Formula  Space group  System  lab value  Functional  Result
Zr2FeIr2CoAl2  P-4m2, no. 115  +1% uniaxial strain along [001]  -  r2SCAN  V/N 15 A^3/atom
MnFe2Ni5  Cmmm  -  -  MACE-MPA-0 (machine-learned potential)  V/N 11 A^3/atom
CsAgS3  C2/c, no. 15  +2% biaxial strain in the (001) plane  -  MS0  theoretical band gap 2.1 eV
BaMnAlIn2  P4/mmm, no. 123  -  -  r2SCAN  E_f -0.1 eV/atom
scheelite-type BaWO4  I41/a, no. 88  -3.6% uniaxial strain along [001], other dimensions held  -  HSE06  theoretical band gap 6.3 eV
LuInCl6  C2, no. 5  -  -  r2SCAN+D3(BJ)  energy difference ΔE with respect to the C2/c ordered configuration 6.599 meV atom⁻¹
Ga3AlN3P  R3m  -1% biaxial strain in the (0001) plane  -  HSE06  a 6.590 angstrom; cell length c 8.262 angstrom; crystallographic density Dx 4.956 g/cm³; average nearest-neighbor distance 1.986 angstrom; d_min(P–first shell) 2.194 angstrom; maximum distance from P to its first-shell neighbors 2.225 angstrom
MoNi3  P63/mmc  -  MoNi3 (Pmmn): volume 11.90 Å³/atom (diffraction)  PBEsol  V/N 11 A^3/atom